{"formula": "Pd2Pt2GeSi", "sg": "P-6m2, no. 187", "xc": "PBEsol", "density [g/cm³]": 13.50, "mean nearest-neighbour distance [Å]": 2.545, "unit cell dimension a [Å]": 4.239, "lattice parameter c [Å]": 5.564, "average of the 14 shortest interatomic distances from the Pt site [Å]": 2.810}
{"formula": "B7N6Sb", "sg": "I-4m2", "xc": "PBEsol", "density [g/cm³]": 4.460, "mean nearest-neighbour distance [Å]": 1.640, "unit cell dimension a [Å]": 2.589, "lattice parameter c [Å]": 31.27, "average of the 4 shortest interatomic distances from the Sb site [Å]": 2.589}
{"formula": "CdZn2Ga2O6", "sg": "R3m", "xc": "PBEsol", "density [g/cm³]": 6.135, "mean nearest-neighbour distance [Å]": 1.983, "unit cell dimension a [Å]": 3.233, "lattice parameter c [Å]": 42.92, "first-shell ⟨d⟩ at the Ga site [Å]": 2.011}
{"formula": "PtMgO2", "sg": "R-3m, no. 166", "xc": "PBEsol", "density [g/cm³]": 9.338, "mean nearest-neighbour distance [Å]": 1.946, "unit cell dimension a [Å]": 2.911, "lattice parameter c [Å]": 18.28, "average of the 6 shortest interatomic distances from the Mg site [Å]": 2.023}
{"formula": "MgCdO2", "sg": "P4/mmm, no. 123", "xc": "rev-vdW-DF2", "density [g/cm³]": 5.685, "mean nearest-neighbour distance [Å]": 2.116, "unit cell dimension a [Å]": 3.958, "lattice parameter c [Å]": 3.146, "average of the 4 shortest interatomic distances from the Cd site [Å]": 2.528}
{"formula": "CoTi", "sg": "Pm-3m", "xc": "PBEsol", "density [g/cm³]": 7.001, "mean nearest-neighbour distance [Å]": 2.543, "unit cell dimension a [Å]": 2.937, "average of the 8 shortest interatomic distances from the Ti site [Å]": 2.543, "experiment": "a = 2.991 Å"}
{"formula": "CsKTeCl6", "sg": "F-43m, no. 216", "case": "uniaxially strained by +2% along [110]", "xc": "PBE", "density [g/cm³]": 2.861, "min. Cl–1NN distance [Å]": 2.559, "longest Cl bond length in the first coordination shell [Å]": 2.564}
{"formula": "scheelite LuVO4", "xc": "PBEsol", "density [g/cm³]": 7.138, "mean nearest-neighbour distance [Å]": 1.822, "unit cell dimension a [Å]": 4.963, "lattice parameter c [Å]": 10.95, "average of the 8 shortest interatomic distances from the Lu site [Å]": 2.310, "experiment": "LuVO4 (zircon type, I41/amd): density 6.23 g/cm³"}
{"formula": "Ca2TiSiO6", "sg": "P4/mmm, no. 123", "case": "P4/mmm ordered phase, 67% dissimilar pairs", "xc": "PBE", "density [g/cm³]": 3.977, "mean nearest-neighbour distance [Å]": 1.982}
{"formula": "MoSiC2", "sg": "P63mc, no. 186", "xc": "LDA", "density [g/cm³]": 5.451, "mean nearest-neighbour distance [Å]": 1.912, "unit cell dimension a [Å]": 3.070, "lattice parameter c [Å]": 11.05, "average of the 4 shortest interatomic distances from the Mo site [Å]": 2.027}
{"formula": "Sr2MnSnO6", "sg": "I4/m, no. 87", "xc": "PBEsol", "density [g/cm³]": 6.141, "mean nearest-neighbour distance [Å]": 2.052, "unit cell dimension a [Å]": 5.501, "lattice parameter c [Å]": 7.950, "average of the 6 shortest interatomic distances from the Mn site [Å]": 1.909}
{"formula": "GePbCSn", "sg": "P3m1", "xc": "PBE", "density [g/cm³]": 7.364, "mean nearest-neighbour distance [Å]": 2.380, "unit cell dimension a [Å]": 3.498, "lattice parameter c [Å]": 8.734, "first-shell ⟨d⟩ at the Pb site [Å]": 2.388}
{"formula": "SbNbSe4", "sg": "Cmmm, no. 65", "xc": "LDA", "density [g/cm³]": 5.737, "mean nearest-neighbour distance [Å]": 2.571, "unit cell dimension a [Å]": 9.047, "b-axis lattice constant [Å]": 9.094, "lattice parameter c [Å]": 3.733, "average of the 3 shortest interatomic distances from the Se site [Å]": 2.650}
{"formula": "Li2PdIn", "sg": "F-43m, no. 216", "xc": "PBEsol", "density [g/cm³]": 6.227, "mean nearest-neighbour distance [Å]": 2.731, "unit cell dimension a [Å]": 6.306, "average of the 8 shortest interatomic distances from the In site [Å]": 2.731}
{"formula": "SnMgTiTe4", "sg": "R3m, no. 160", "xc": "rVV10", "density [g/cm³]": 5.455, "mean nearest-neighbour distance [Å]": 2.877, "unit cell dimension a [Å]": 4.176, "lattice parameter c [Å]": 42.41, "average of the 3 shortest interatomic distances from the Mg site [Å]": 2.747}
{"formula": "PbSi5Ge6", "sg": "P3m1", "xc": "PBEsol", "density [g/cm³]": 4.750, "mean nearest-neighbour distance [Å]": 2.426, "unit cell dimension a [Å]": 3.992, "lattice parameter c [Å]": 19.84, "average of the 4 shortest interatomic distances from the Pb site [Å]": 2.643}
{"formula": "YLuCl6", "sg": "P-6", "xc": "PBEsol", "density [g/cm³]": 4.335, "mean nearest-neighbour distance [Å]": 2.711, "unit cell dimension a [Å]": 7.399, "lattice parameter c [Å]": 3.851, "average of the 9 shortest interatomic distances from the Y site [Å]": 2.805}
{"formula": "Ga2Al2SbPAs2", "sg": "Aem2", "xc": "r2SCAN", "density [g/cm³]": 4.357, "mean nearest-neighbour distance [Å]": 2.448, "unit cell dimension a [Å]": 8.121, "b-axis lattice constant [Å]": 8.124, "lattice parameter c [Å]": 11.46}
{"formula": "HfSiO4", "sg": "F-43m", "xc": "PBE", "density [g/cm³]": 3.193, "mean nearest-neighbour distance [Å]": 1.684, "unit cell dimension a [Å]": 8.256, "average of the 4 shortest interatomic distances from the Hf site [Å]": 1.942, "experiment": "HfSiO4 (hafnon, zircon type, I41/amd): density 7 g/cm³"}
{"formula": "CdZn6Se2Te5", "sg": "R3m, no. 160", "xc": "PBE", "density [g/cm³]": 5.375, "mean nearest-neighbour distance [Å]": 2.610, "unit cell dimension a [Å]": 4.326, "lattice parameter c [Å]": 74.37, "average of the 4 shortest interatomic distances from the Zn site [Å]": 2.631}
{"formula": "wurtzite CdSe", "sg": "P63mc, no. 186", "xc": "PBEsol", "density [g/cm³]": 5.671, "mean nearest-neighbour distance [Å]": 2.629, "unit cell dimension a [Å]": 4.296, "lattice parameter c [Å]": 7.013, "average of the 4 shortest interatomic distances from the Se site [Å]": 2.630, "experiment": "density 5.66 g/cm³ (cadmoselite, wurtzite type, X-ray density), a = 6.05 Å"}
{"formula": "In4AsN3", "sg": "P-43m", "xc": "PBEsol", "density [g/cm³]": 6.568, "mean nearest-neighbour distance [Å]": 2.251, "unit cell dimension a [Å]": 5.262, "average of the 3 shortest interatomic distances from the In site [Å]": 2.217}
{"formula": "α-GaF3", "xc": "PBEsol", "density [g/cm³]": 4.451, "mean nearest-neighbour distance [Å]": 1.922, "unit cell dimension a [Å]": 4.963, "lattice parameter c [Å]": 13.29, "average of the 6 shortest interatomic distances from the Ga site [Å]": 1.922, "experiment": "density 4.47 g/cm³ (298 K), a = 5.012, c = 12.99 Å (293 K, diffraction)"}
{"formula": "CuNiP", "sg": "P-62m, no. 189", "xc": "PBE", "density [g/cm³]": 7.154, "mean nearest-neighbour distance [Å]": 2.369, "unit cell dimension a [Å]": 6.541, "lattice parameter c [Å]": 2.880, "average of the 11 shortest interatomic distances from the Ni site [Å]": 2.575}